| Crystal | Symmetry | Theory | Result | experiment |
|---|---|---|---|---|
| Y₈NiTe₄Se₃ | R-3m | r2SCAN+rVV10 | mean Bader charge (Y) 1.66 e; mean Bader charge (Ni) -2.60 e; mean Bader charge (Te) -1.45 e; mean Bader charge (Se) -1.62 e | - |
| Ba5Zr2N6 | P-1 | r2SCAN | elastic constant (C11) 105 GPa; elastic constant (C12) 38.7 GPa; elastic constant (C13) 40.2 GPa; elastic constant (C22) 114 GPa; elastic constant (C23) 39.5 GPa; elastic constant (C33) 87.5 GPa | - |
| α-magnesium bismuthide | P-3m1 | r2SCAN+rVV10 | bulk over shear modulus 2.30; longitudinal sound speed 3.36 km/s; transverse sound speed 1.76 km/s; mean sound speed 1.97 km/s; Debye temperature 194 K; minimum lattice thermal conductivity 0.42 W/(m K) | longitudinal speed of sound = 3.12 km/s (polycrystal, resonant ultrasound spectroscopy), transverse speed of sound = 1.522 km/s (polycrystal, resonant ultrasound spectroscopy), Debye temperature = 175 K (single crystal, calorimetric, T^3 term of low-temperature heat capacity) |
| C₁₂H₁₀Cl₂HgN₄O₂ | P2/c | r2SCAN+rVV10 | field gradient Vzz (O) -14.4 ×10²¹ V/m²; field gradient's asymmetry (O) 0.40; quadrupole coupling size (O) 8.88 MHz; highest NQR line (O) 2.59 MHz; field gradient Vzz (Cl) 20.2 ×10²¹ V/m²; field gradient's asymmetry (Cl) 0.06 | - |
| Pd₅Al | P-62m | r2SCAN | states at the Fermi level 0.68 per eV per atom | - |
| La2IrCu | P21/m | r2SCAN | volume 24.5 Å³/atom | - |
| Rb₄NaCr₃Br₁₂ | Im-3m | r2SCAN+U+rVV10 | electrons per atom (filled shells, Rb 4p) 6.0; band centre from the Fermi level (filled shells, Rb 4p) -10.73 eV; electrons per atom (filled shells, Cr 3d) 4.6; band centre from the Fermi level (filled shells, Cr 3d) -2.68 eV; electrons per atom (filled shells, Br 4p) 5.6; band centre from the Fermi level (filled shells, Br 4p) -2.94 eV | - |
| Co₂Ni₂Rh | C2/m | r2SCAN | resistivity times mean free path along worst axis 9.36 ×10⁻¹⁶ Ω m²; spin polarisation of current 42 % | - |